First-principles data

1. BaHfSb2O8 (C2/m): GW (G0W0@HSE06) calculated band gap 5.4 eV
2. Sb2O2Se (I4/mmm): DFT-PBEsol volume 17 Å³ per atom
3. MgScAlO4 (Imma): DD-r2SCANH calculated band gap 7.6 eV
4. YPb2 (Cmcm): DFT (LDA) (remark: without LO-TO splitting) maximum zone-center phonon frequency (no LO-TO splitting) 161 cm^-1
5. InSbS3 (C2/m), +0.5% biaxial strain in the (100) plane: DD-RSH-CAM calculated smallest direct gap 1.972 eV
6. AgSiSb (R3m): PET-OMat-S (machine-learned potential) C44 5.77 GPa, Hill-averaged Poisson ratio 0.321
7. Lu2PtO2 (I4/mmm): SevenNet-l3i5 (machine-learned potential) volume 16 Å³ per atom
8. wurtzite ZnTe (P63mc): hybrid DFT (HSE06) calculated smallest direct gap 2.268 eV; vs observed: ZnTe (P63mc): band gap = 2.3 eV (nanostructure, micro-photoluminescence of single nanowires at room temperature)